First-principles data

optB88-vdW predicts that Cd2 F6 Sn1(100) surface (I4/mmm) (4.0 Å thick film) has an ionization potential of 6.4 eV.

SCAN predicts that Nb2 O8 Ta1 Ti1 (Pm) has a density of states within about 0.4 eV of the Fermi level of 0.479 states/eV per atom.

PBEsol predicts that fluorite-type cobalt disilicide(111) surface (9.2 Å thick film) has a work function of 5.2 eV. When CoSi2 (Fm-3m) is measured, the work function is 4.77 eV (photoemission in ultrahigh vacuum).

r2SCAN gives Co1 Ni1 Pt1 Ru1(110) surface (P4mm) (5.6 Å thick film) (remark: doubtful) a work function of 5.0 eV.

PBEsol predicts that a neutral oxygen vacancy (VO) (site 5 of 6) in Mo1 O12 W3 (P4) (32-atom simulation cell) (remark: doubtful) has a net spin moment of the cell of 0.223 μB and a largest spin moment on one atom of 0.060 μB.

SCAN gives Al2 As5 Ga3(100) surface (Imm2) (4.1 Å thick film) (remark: doubtful: it includes the strain energy of another functional's geometry) a surface energy of 0.6 J/m2.

PBE gives alpha-lead difluoride(010) surface (7.7 Å thick film) an electron affinity of 2.0 eV.

r²SCAN+rVV10 predicts that Hf1 S4 Sn1 (C2/m) has a calculated smallest direct gap of 0.877 eV.

PBEsol gives α-rubidium tetrafluoroaluminate(100) surface (P4/mbm) (10.4 Å thick film) an ionization potential of 7.4 eV.

HSE06@PBE gives Ge2 Hf1 O8 Si1 (P2/m) a calculated band gap of 3.8 eV.

PBEsol gives a slab cut parallel to the (001) plane of cadmium(II) oxide (ca. 12 Å thick, outermost cadmium exchanged for strontium) an ionization potential of 2.9 eV.

PBEsol gives Al1 Ga4 Sb5 (R3m) a formation energy of -0.1 eV/atom.

r²SCAN+rVV10 predicts that a gold atom occupying a nickel lattice site (AuNi) in Al3 Cu1 Ni1 Pt1 (R3m) (1 in every 4 substituted) has a density of states within about 0.4 eV of the Fermi level of 0.436 states/eV per atom.

LDA predicts that an atomically thin sheet of 1T-titanium(IV) selenide (3 layers thick) has a density of states within about 0.2 eV of the Fermi level of 0.311 states/eV per atom.

PBEsol predicts that a silver atom occupying a titanium lattice site (AgTi) in O6 Si2 Ti1 (C2) (1 in every 4 substituted) has a net spin moment of the cell of 1 μB and a largest spin moment on one atom of 0.142 μB.

PBEsol predicts that As2 Ga3 Sb1(100) surface (I-4m2) (8.2 Å thick film) has an electron affinity of 4.0 eV.